Simulation summary

NbTaHfN3 in Cm | DFT (PBE) | mean distance from Hf to its 6 nearest neighbours 2.247 Å
CdZn2S3 in R3 | DFT (PBE) | lattice constant a 6.862 Å | lattice constant c 19.50 Å
NbTa2TiC4 in Cmmm, substitutional Ge on the C site (next to 1 Nb, 4 Ta and 1 Ti), 25% Ge | WC | density of states within about 0.4 eV of the Fermi level 0.401 states/eV per atom
RuMo(11-20) surface in P-6m2, 9.7 Å film | PW91 (remark: doubtful: it includes the strain energy of another functional's geometry) | surface energy 2.6 J/m2
AuMg5 in R32, substitutional Cu on the Au site, 1 in 4 | rVV10 (remark: doubtful) | density of states within about 0.4 eV of the Fermi level 0.347 states/eV per atom
MgZnSi2N4 in Pc | DFT (PBE) | lattice constant a 5.048 Å | lattice constant b 6.400 Å | lattice constant c 5.301 Å
wurtzite InP(10-10) surface in P6_3mc, 14.6 Å film | HSE06@PBE | calculated smallest direct gap 1.443 eV [lab value: InP (P63mc): band gap 1.42 eV (nanostructure, 300 K, photoluminescence)]
CoSi2, (111)-oriented film, about 12 Å thick, with W for the outermost Si | WC | magnetic moment 0.0 μB/atom